DFT results

## PbBr4 (P-43m)
GW (G0W0@PBE) results
calculated band gap: 1.5 eV

## ZrMoO5 (Pm, #6), (010) biaxial strain, ε = -2%
PBE0@PBE results
calculated band gap: 2.7 eV

## LuGa2AlO6 (R3, #146)
HSE06 results
calculated band gap: 5.0 eV

## magnesium metasilicate (MgSiO3) (R32, #155)
r²SCAN results
calculated band gap: 5.7 eV
measured: MgSiO3 (enstatite, Pbca): band gap 8.8 eV (300 K, normal-incidence specular reflectance)

## PdAsSe (Immm)
rev-vdW-DF2 results
calculated band gap: 0.0 eV

## ScInGaAlS6 (R3, #146), (11-20) biaxial strain, ε = -1.5%
MS2 results
calculated band gap: 1.9 eV

## fluorite-type strontium chloride
r²SCAN+D3(BJ)-ATM results
calculated band gap: 6.0 eV
measured: band gap 7.5 eV

## cadmium chloride (CdCl2) (R-3m, #166), (0001) biaxial strain, ε = +1%
HSE06@PBE results
calculated band gap: 4.7 eV
measured: unstrained CdCl2 (R-3m): band gap 6.4 eV (single crystal, near-normal-incidence reflectance)

## 2H-tungsten disulfide
HSE06@PBE results
calculated band gap: 1.5 eV
measured: band gap 1.4 eV (indirect, bulk)

## hematite (ferric oxide), NM calculation
r²SCAN results
remark: doubtful
calculated band gap: 0.0 eV
measured: Fe2O3 (R-3c): band gap 2.1 eV (300 K)

## ordered GeS1.25Se0.75, free-standing 2D crystal, using the Sn4S5Se3 cell parameters
HSE06 results
calculated band gap: 1.1 eV

## CaGa2 (P63/mmc, #194), under 1 GPa
r²SCAN results
calculated band gap: 0.0 eV